{"formula": "cubic Cs2SiCl6", "sg": "Fm-3m", "xc": "HSE", "calculated energy gap [eV]": 4.61}
{"formula": "LiMnFe2O4", "sg": "I-4m2", "xc": "r²SCAN", "calculated energy gap [eV]": 0.00}
{"formula": "cubic MnFe2As", "sg": "Fm-3m", "xc": "GGA-PBE", "calculated energy gap [eV]": 0.00}
{"formula": "cubic Rb2SiF6", "sg": "Fm-3m", "xc": "HSE", "calculated energy gap [eV]": 9.59}
{"formula": "orthorhombic La4N3F3", "sg": "Pmma", "xc": "HSE", "calculated energy gap [eV]": 1.02}
{"formula": "hexagonal TlTaS3", "sg": "P63mc", "observed": "TlTaS3 (Pnma): optical gap = 0.78 eV (at an unstated temperature)", "xc": "HSE", "calculated energy gap [eV]": 0.54}
{"formula": "monoclinic TiV2Ni4Pt3", "sg": "Cm", "xc": "r²SCAN", "calculated energy gap [eV]": 0.00}
{"formula": "monoclinic Cs2GeSe3", "sg": "C2/m", "xc": "HSE", "calculated energy gap [eV]": 2.67}
{"formula": "trigonal YAsOCl", "sg": "P-3m1", "xc": "HSE", "calculated energy gap [eV]": 1.96}
{"formula": "orthorhombic TlCu2NbS4", "sg": "Ama2", "xc": "DD-r2SCANH with spin-orbit coupling", "calculated energy gap [eV]": 2.38}
{"formula": "monoclinic Ba(N3)Cl", "sg": "P21/m", "xc": "HSE", "calculated energy gap [eV]": 5.36}
{"formula": "CsCl-type RbI", "sg": "Pm-3m", "observed": "RbI (Fm-3m): band gap = 5.8 eV", "xc": "HSE", "calculated energy gap [eV]": 4.43}
{"formula": "CuMnGaS3", "sg": "Cm", "xc": "r²SCAN", "calculated energy gap [eV]": 1.22}
{"formula": "orthorhombic AgCd2GaS4", "sg": "Pmn21", "observed": "band gap = 2.15 eV (300 K)", "xc": "HSE", "calculated energy gap [eV]": 2.25}
{"formula": "tetragonal ZrMnFePt5", "sg": "P4/mmm", "xc": "r²SCAN", "calculated energy gap [eV]": 0.00}
{"formula": "KNa2BN2", "sg": "I4/mmm", "xc": "r2SCANh", "calculated energy gap [eV]": 3.13}